DFT-PBE gives a (11-20) film of Bi (about 12 Å thick) a lattice constant a of 4.836 Å, a lattice constant b of 6.664 Å, a mean distance to the nearest neighbour of 3.001 Å and a height between the outermost atoms of 8.777 Å.
DFT (r2SCAN) gives a Ni atom occupying a Co lattice site (Ni_Co) (6-fold site) in Co9S8 [Fm-3m, #225] (1 of 18 replaced) a lattice constant a of 9.752 Å, a mean distance from the doped site to its 6 nearest neighbours of 2.368 Å and a change in volume per atom of 1.063 %.
DFT (r2SCAN) gives YRu2Si2 [I4/mmm, #139] a lattice constant a of 4.167 Å, a lattice constant c of 9.534 Å, a density of 6.965 g/cm³, a mean distance to the nearest neighbour of 2.525 Å and a shortest distance between two atoms of 2.364 Å. Measurements on YRu2Si2 (I4/mmm) find a = 4.158, c = 9.546 Å (ThCr2Si2-type body-centered tetragonal, quoted experimental structure).
DFT-PBEsol gives a Ga atom occupying a Si lattice site (Ga_Si) in Mg2SnSiN4 [I-4, #82] (biaxial ε∥ = +3% on (001), doping level 1/4) a substitution energy of 4.06 eV.
DFT-PBEsol predicts that a (11-20)-oriented LiNbO3-type LiTaO3 surface (10.3 Å thick film) has a surface energy of 1.34 J/m2.
DFT-PBEsol predicts that TaNbN [P4/nmm, #129] has a volume of 12.8 Å³/atom.
DFT-PBE gives the (10-10) surface of NiZnSn2 [P-3m1] (14.4 Å film) (remark: doubtful: it includes the strain energy of another functional's geometry) a surface energy of 0.73 J/m2.
PET-MAD-S 1.6 (machine-learned potential) predicts that Zn3SnTe4 [Pm-3m, #221] has a volume of 25.7 Å³/atom.
DFT (LDA) gives a (11-20) film of MgLu (about 10 Å thick) a density of states within about 0.2 eV of the Fermi level of 1.418 states/eV per atom.
hybrid DFT (HSE06) gives a Sn atom occupying a Sb lattice site (Sn_Sb) in In3As2Sb [P3m1, #156] (1 of 4 replaced) a calculated gap between filled and empty levels of 0.000 eV.
DFT-PBE gives the (100) surface of W4BO [I-4m2] (4.4 Å film) a density of states within about 0.2 eV of the Fermi level of 0.640 states/eV per atom.
DFT-PBE predicts that Cd substituting for Sc (site 2 of 3) in ScYN2 [P3m1] (1 in 9) has a lattice constant a of 3.356 Å, a lattice constant c of 16.32 Å, a mean distance from the doped site to its 6 nearest neighbours of 2.475 Å and a change in volume per atom of 1.128 %.
PBE0@PBE gives β-Si3N4 [P63/m, #176] a calculated widest gap near the Fermi level of 6.393 eV and a calculated gap between filled and empty levels of 6.393 eV. Experiment gives Si3N4 (amorphous) a band gap of 5.0 eV (approximate value).
rSCAN gives TaVRu2 [P4/mmm, #123] a calculated band gap of 0.00 eV.
DFT-PBEsol predicts that α-Li3N has a volume of 10.9 Å³/atom. As measured, it has a volume of 11.36 Å³/atom (diffraction).
MACE-MPA-0 (machine-learned potential) predicts that PdAuSn8 [C222, #21] (remark: without LO-TO splitting) has a top optical phonon of 138 cm-1.
DFT-PBEsol gives a (110)-oriented Si3C2Ge surface [C2221, #20] (13.6 Å thick film) a mean distance to the nearest neighbour of 2.003 Å, a distance between the film's outermost nuclei of 13.36 Å and a shortest distance between two atoms of 1.874 Å.
DFT (LDA) predicts that a 2D sheet of HfZrTaSe6 [Cm, #8] (2-layer stack) has a work function of 5.30 eV.
DFT-PBEsol gives a neutral Sc vacancy (V_Sc) in SrSc2ZrO6 [Pmc21, #26] (40-atom simulation cell, with respect to the elemental phases) a defect formation energy of 12.96 eV.
DFT-PBE predicts that Cs2LaYZn2Te6 [C2/m] has a volume of 39.0 Å³/atom.
DFT (r2SCAN) predicts that K2MgZnF6 [Fm-3m, #225] has a mean electron mass of 0.54 m_e.
DFT-PBEsol gives MgZnF4 [I41md] a mean electron mass of 0.49 m_e.
PET-OMat-S (machine-learned potential) predicts that a Zn atom occupying a Co lattice site (Zn_Co) in CoCuGa3 [P3m1, #156] (1 of 6 replaced) has a substitution energy of 1.14 eV.
DFT-PBE gives a thin film exposing the (11-20) face of HfWC (about 8 Å thick, with vanadium in place of the outermost hafnium) a calculated band gap of 0.00 eV.